Simulation summary

r2SCAN+rVV10 run on Rb2SeBr2Cl4 (I4/mmm, tetragonal) finished: volume per atom = 28.8 Å³ per atom
r2SCAN meta-GGA run on Y2BeZn2Si (P3m1) finished: volume per atom = 18.7 Å³ per atom
r2SCAN meta-GGA run on Ca6Y2NiGe (Amm2, orthorhombic) finished: volume per atom = 34.6 Å³ per atom
r2SCAN+rVV10 run on YScCCl2 (R3m, rhombohedral) finished: volume per atom = 19.8 Å³ per atom
DFT (PBEsol) run on La2Cd3Sn (P3m1, trigonal) finished: volume per atom = 26.8 Å³ per atom
r2SCAN+rVV10 run on Ag2GaSe2I (Cc) finished: volume per atom = 27.7 Å³ per atom
r2SCAN+rVV10 run on RbSrCl3 (R-3, rhombohedral) finished: volume per atom = 35.2 Å³ per atom
r2SCAN meta-GGA run on Hf3ZrO4Se4 (R3, rhombohedral) finished: volume per atom = 16.4 Å³ per atom
r2SCAN meta-GGA run on ThNiH3 (Pm-3m, cubic) finished: volume per atom = 9.7 Å³ per atom
r2SCAN+rVV10 run on Zn2(TeO3)Br2 (Pccn, orthorhombic) finished: volume per atom = 20.0 Å³ per atom; vs expt.: volume 20.48 Å³/atom (293 K, diffraction)
DFT (PBEsol) run on CaYPo2 (R-3m) finished: volume per atom = 31.7 Å³ per atom
r2SCAN+D4 run on BiO(IO3) (P21/c, monoclinic) finished: volume per atom = 14.9 Å³ per atom; vs expt.: BiO(IO3) (Pca21): volume 14.96 Å³/atom (296 K, diffraction)
r2SCAN meta-GGA run on La6IrIn2 (P-62m, hexagonal) finished: volume per atom = 31.6 Å³ per atom
HSE06+D3 run on SbAsO3 (Pbca, orthorhombic) finished: volume per atom = 16.0 Å³ per atom; vs expt.: SbAsO3 (P21/c): volume 16.33 Å³/atom (diffraction)
r2SCAN meta-GGA run on 1T-Li2NiO2 finished: volume per atom = 8.3 Å³ per atom; vs expt.: Li2NiO2 (Immm): volume 9.39 Å³/atom (diffraction)
r2SCAN+rVV10 run on Cs2Se3S2 (Cm) finished: volume per atom = 31.9 Å³ per atom